First-principles data

At the revPBE level, ZnSO4·7H2O [P212121] shows a bulk modulus of 16 GPa.
At the rVV10 level, ZnTe [F-43m] shows a formation energy per atom of -0.43 eV per atom. In experiments on it, the formation enthalpy is -117.57 kJ/mol.
At the DFT (PBEsol) level, AlB2-type chromium diboride (remark: in its own antiferromagnetic order) shows a net magnetic moment μ of 0.00 μ_B/atom.
According to r2SCAN meta-GGA, X2-yttrium orthosilicate [C2/c] has a static εr of 10.9. In experiments on it, the static permittivity is 9.8 (least principal value, infrared generalized ellipsometry).
At the G0W0 from r2SCAN, plus r2SCAN's shift by spin-orbit coupling level, Y2Mo4O15 [P21/c] (r2SCAN-optimized structure) shows a theoretical direct gap Eg^dir of 5.80 eV.
According to HSE06+D3, Tl3TaS4 [I-43m] has a unit-cell parameter a of 7.573 Å. Experiment gives it a = 7.67 Å (diffraction).
At the BLYP level, braunite (Mn7SiO12) shows an isotropic shear modulus of 64.6 GPa, an effective isotropic Young modulus Y of 170 GPa, an isotropic Poisson's ratio of 0.320, an elastic stiffness constant C11 of 232 GPa, an elastic stiffness constant C12 of 114 GPa and an elastic stiffness constant C13 of 116 GPa.
According to r2SCAN meta-GGA, CoBr2 [P-3m1] has a V/N of 25.9 A^3/atom.
According to HSE06+D3, Cs3Nb2AsSe11 [Cc] has a V/N of 29.4 A^3/atom. Experiment gives it a volume of 31.08 Å³/atom (diffraction).
According to G0W0 from r2SCAN, plus r2SCAN's shift by spin-orbit coupling, Hg3Se2Br2 [C2/m] (geometry: r2SCAN-rVV10) has a theoretical direct gap Eg^dir of 2.78 eV. In the lab, Hg3Se2Br2 (C2/m) shows a band gap of 2.22 eV (direct).
According to r2SCAN meta-GGA, EuIn2As2 [P63/mmc] has an E_coh of 3.34 eV per atom.
According to r2SCAN+D3, B1 rubidium chloride has a TO phonon wavenumber at the Brillouin zone centre of 124 cm^-1. When RbCl (Fm-3m) is measured, the zone-centre TO phonon is 119 cm⁻¹ (far-infrared spectroscopy).
According to MS2, strontianite (strontium carbonate) [Pnma] has a unit-cell parameter a of 6.007 Å, a b-axis lattice constant of 5.106 Å and a length of lattice vector c of 8.433 Å. In the lab, SrCO3 (Pnma) shows a = 5.997, b = 5.09, c = 8.358 Å (diffraction, on the paper's own axes).
At the r2SCANh level, Zn2SiO4 (zinc silicate) [R-3] shows a unit-cell parameter a of 13.915 Å and a length of lattice vector c of 9.274 Å. Experimentally, it has a = 13.94, c = 9.3 Å (willemite, 298 K).
According to r2SCAN+D3, Nd2Te3 (neodymium(III) telluride) [Pnma] has a unit-cell parameter a of 12.287 Å, a b-axis lattice constant of 4.409 Å and a length of lattice vector c of 11.975 Å. In the lab, it shows a = 12.186, b = 4.387, c = 11.869 Å (153 K, diffraction, on the paper's own axes).
At the r2SCAN-L level, CsSbS2 [P21/c] shows a V/N of 33.6 A^3/atom. In the lab, CsSbS2 (P21/c) shows a volume of 32.64 Å³/atom (diffraction).
According to DFT (PBE), K2CuGa3Se6 [C2/c] has a theoretical electronic band gap of 1.06 eV.
At the vdW-DF2 level, lanthanum ferrite perovskite [Pnma] shows a V/N of 13.1 A^3/atom. Measurements on it find a volume of 12.14 Å³/atom (275 K, diffraction).
At the r2SCAN meta-GGA level, ZrGeTe4 [Cmc21] shows an E_coh of 3.71 eV per atom.
According to rVV10, Ni3TeO6 (nickel orthotellurate) [R3] has a V/N of 10.8 A^3/atom. In experiments on it, the volume is 10.37 Å³/atom (292 K, diffraction).
According to r2SCAN+rVV10, Ti5Ge3 [P63/mcm] has a formation energy per atom of -0.77 eV per atom. Measurements on Ti5Ge3 (P63/mcm) find a formation enthalpy of -558 kJ/mol, or -0.723 eV per atom (give or take 0.052, by the third law with an estimated entropy, at 298 K, by Knudsen effusion mass spectrometry).
According to r2SCAN meta-GGA, brucite Mg(OH)2 [P-3m1] has a maximum phonon frequency at Γ with the non-analytical term correction of 3857 cm^-1.
According to r2SCAN+rVV10, α-lanthanum sulfide has a V/N of 24.9 A^3/atom. As measured, La2S3 (Pnma) has a volume of 25.78 Å³/atom (diffraction).
According to revPBE+D3, Ni2Si (dinickel silicide) [Pnma] has a formation energy per atom of -0.69 eV per atom. In the lab, Ni2Si (Pnma) shows a formation enthalpy of -132 kJ/mol (anti-PbCl2 type, low-temperature form, 298 K).
According to r2SCAN meta-GGA, rhombohedral Bi2Te3 [R-3m] (on the r2SCAN+rVV10 structure) (remark: of the electrons alone, at long wavelengths) has an optical index n of 4.92 and a birefringence magnitude of 0.997. Experimentally, Bi2Te3 (R-3m) has a refractive index of 9.2 (single crystal, at 11000 nm, 118 K, infrared).
According to revPBE, CoPt3 [Pm-3m] has a unit-cell parameter a of 3.905 Å. In experiments on it, a = 3.84 Å (L1_2).
According to r2SCAN+D3, TbVO4 [I41/amd] has an isotropic shear modulus of 53.2 GPa, an effective isotropic Young modulus Y of 142 GPa, an isotropic Poisson's ratio of 0.338, an elastic stiffness constant C11 of 268 GPa, an elastic stiffness constant C12 of 50.6 GPa and an elastic stiffness constant C13 of 90.6 GPa. Experimentally, TbVO4 (I41/amd) has a C11 of 240 GPa and a C12 of 55 GPa.
At the r2SCAN+rVV10 level, half-Heusler YNiSb shows a unit-cell parameter a of 6.306 Å. In the lab, YNiSb (F-43m) shows a = 6.312 Å (diffraction).
According to HSE06 hybrid DFT, AsI3 [R-3] (on the r2SCAN+rVV10 structure) has a theoretical electronic band gap of 2.83 eV. As measured, AsI3 (R-3) has a band gap of 2.08 eV (293 K, indirect, optical absorption).
At the vdW-DF-cx level, CaZn2P2 [P-3m1] shows a unit-cell parameter a of 3.997 Å and a length of lattice vector c of 6.730 Å. When it is measured, a = 4.038, c = 6.836 Å (trigonal P-3m1 Zintl phase, powder X-ray diffraction refinement).
At the HSEsol level, RbClO3 (rubidium chlorate) [R3m] shows a theoretical direct gap Eg^dir of 6.99 eV.
At the BLYP level, GdRh2 [Fd-3m] shows a spin contribution to the Gd magnetic moment of 6.96 μ_B.